Simulation summary

Task: estimate the r²SCAN result for hexagonal calcium tantalum nitride (CaTaN<sub>2</sub>) (space group P6<sub>3</sub>/mmc).
Answer: volume 12.0 Å³/atom

Task: estimate the r²SCAN result for cubic Ti-Ru-Os compound Ti<sub>2</sub>RuOs (space group Fm-3m).
Answer: volume 14.5 Å³/atom

Q: What does GGA-PBEsol give for cubic KTa<sub>4</sub>O<sub>9</sub>F<sub>3</sub> (space group P2<sub>1</sub>3)?
A: The volume is 17.3 Å³/atom.

Q: What does HSE give for trigonal SrAlSiH (space group P3m1)?
A: The volume is 19.0 Å³/atom.

Q: What does r²SCAN give for monoclinic Rh-In compound Rh<sub>2</sub>In<sub>9</sub> (space group P2<sub>1</sub>/c)?
A: The volume is 21.9 Å³/atom.

Task: estimate the HSE result for BiTaO4 (space group P2/c).
Answer: volume 13.3 Å³/atom
In experiments on BiTaO4 (Pnna), the volume is 13.72 Å³/atom (diffraction).

Q: What does r2SCAN+rVV10 give for monoclinic SiO<sub>2</sub> (space group Cc)?
A: The volume is 14.4 Å³/atom.
In experiments on SiO2 (Cc), the volume is 14.74 Å³/atom (diffraction).

Task: estimate the r2SCAN+rVV10 result for cubic barium yttrium protactinium oxide (Ba<sub>2</sub>YPaO<sub>6</sub>) (space group Fm-3m).
Answer: volume 16.9 Å³/atom

Q: What does r²SCAN give for orthorhombic KNO<sub>3</sub> (space group Pmmn)?
A: The volume is 13.6 Å³/atom.
Experiment gives KNO3 (R3m) a volume of 15.04 Å³/atom (123 K, diffraction).

Task: estimate the r2SCAN+U result for cubic nickel manganese oxide (Ni<sub>3</sub>MnO<sub>4</sub>) (space group Pm-3m).
Answer: volume 9.6 Å³/atom

Q: What does r2SCAN+U give for monoclinic Li<sub>7</sub>Mn<sub>2</sub>O<sub>6</sub>F<sub>3</sub> (space group C2/m)?
A: The volume is 8.1 Å³/atom.

Task: estimate the r²SCAN result for cubic lanthanum cadmium oxide (La<sub>3</sub>CdO) (space group Pm-3m).
Answer: volume 26.3 Å³/atom

Task: estimate the r2SCAN+rVV10 result for orthorhombic sodium vanadium oxide (Na<sub>3</sub>VO<sub>4</sub>) (space group Pmn2<sub>1</sub>).
Answer: volume 14.5 Å³/atom

Task: estimate the GGA-PBEsol result for tetragonal lithium copper phosphide (Li<sub>3</sub>Cu<sub>2</sub>P<sub>2</sub>) (space group P-4m2).
Answer: volume 12.4 Å³/atom

Q: What does r2SCAN+rVV10 give for tetragonal mercury iodide (HgI<sub>4</sub>) (space group P-4m2)?
A: The volume is 43.2 Å³/atom.

Q: What does GGA-PBE give for hexagonal thorium beryllium boride (ThBeB) (space group P-6m2)?
A: The volume is 15.3 Å³/atom.

Task: estimate the r2SCAN+U result for trirutile LiZnCrF<sub>6</sub> (space group P4<sub>2</sub>nm).
Answer: volume 10.8 Å³/atom

Task: estimate the r²SCAN result for beta-erbium dihydride.
Answer: volume 11.0 Å³/atom
Experimentally, ErH2 (Fm-3m) has a volume of 11.20 Å³/atom (diffraction).

Q: What does r²SCAN give for Y2BP7O22 (space group R3c)?
A: The volume is 14.2 Å³/atom.

Task: estimate the r²SCAN result for Li2IrPd (space group R-3m).
Answer: volume 13.4 Å³/atom

Task: estimate the r2SCAN+rVV10 result for monoclinic strontium tin selenide (SrSnSe<sub>2</sub>) (space group Pm).
Answer: volume 27.8 Å³/atom

Task: estimate the r²SCAN result for orthorhombic lanthanum technetium rhodium silicide (LaTcRh<sub>2</sub>Si<sub>2</sub>) (space group Cmmm).
Answer: volume 16.8 Å³/atom

Task: estimate the r²SCAN result for HfBe2Ge2 (space group P-3m1).
Answer: volume 15.4 Å³/atom

Q: What does r²SCAN give for wurtzite BeS (space group P6<sub>3</sub>mc)?
A: The volume is 14.5 Å³/atom.